Simulation summary

Calculations on ordered BeZn$_{2}$SeTe$_{1.5}$S$_{0.5}$ (Cm, monoclinic) with PET-OMat-S (machine-learned potential) yield a volume per atom of 23.6 Å³ per atom.
Calculations on BeCd$_{4}$SSe$_{4}$ (Imm2, orthorhombic) with PET-OMAD-S (machine-learned potential) yield a volume per atom of 24.9 Å³ per atom.
With vdW-DF-cx, we obtain for Co$_{2}$CrTe$_{4}$ (P$\bar{4}$2m, tetragonal) (remark: not the ground state; doubtful: the cell isn't fully relaxed) a volume per atom of 23.4 Å³ per atom.
Calculations on TiNi2Al3 (P4/mmm) with HISS yield a volume per atom of 13.0 Å³ per atom.
With TM, we obtain for MgZnSi2As4 (I-4) a volume per atom of 22.2 Å³ per atom.
With DFT-HSE06, we obtain for WZnAl$_{2}$ (I$\bar{4}$m2, tetragonal) (+2% (001) biaxial strain) a volume per atom of 15.0 Å³ per atom.
With r2SCAN+SOC, we obtain for Al$_{4}$N$_{2}$PAs (I$\bar{4}$2m, tetragonal) a volume per atom of 15.2 Å³ per atom.
With PET-OMat-S (machine-learned potential), we obtain for BeMgGe$_{2}$As$_{4}$ (I$\bar{4}$2m, tetragonal) a volume per atom of 22.8 Å³ per atom.
Calculations on Pt3Si2 (P-3m1) with DFT (LDA) yield a volume per atom of 15.6 Å³ per atom.
Calculations on FrPdO$_{2}$ (Cmcm, orthorhombic) with DFT-PBEsol yield a volume per atom of 24.6 Å³ per atom.
With PBEsol+D3(BJ), we obtain for SiSe$_{2}$ (C222$_{1}$, orthorhombic) (remark: doubtful: it relaxed to a cell whose proportions differ from the given one's by over 8%) a volume per atom of 26.6 Å³ per atom. Experiment gives SiSe2 (Ibam) a volume of 28.25 Å³/atom (diffraction).
Calculations on WRuAg$_{2}$ (Amm2, orthorhombic) with PET-OMat-S (machine-learned potential) yield a volume per atom of 16.3 Å³ per atom.
With mBEEF, we obtain for SrLa$_{2}$ZrO$_{6}$ (R3, rhombohedral) a volume per atom of 16.1 Å³ per atom.
Calculations on TiAu$_{3}$ (P4/mmm, tetragonal) with DFT (LDA) yield a volume per atom of 16.4 Å³ per atom.
Calculations on delafossite CuAlO2 (R-3m) (+1% biaxial strain in the (10-10) plane) with DFT-r2SCAN yield a volume per atom of 10.0 Å³ per atom. Measurements on unstrained CuAlO2 (R-3m) find a volume of 10.04 Å³/atom (diffraction).
Calculations on fluorite-type SrBr$_{2}$ with PET-OMAD-S (machine-learned potential) yield a volume per atom of 32.5 Å³ per atom. Experimentally, SrBr2 (P4/n) has a volume of 32.08 Å³/atom (diffraction).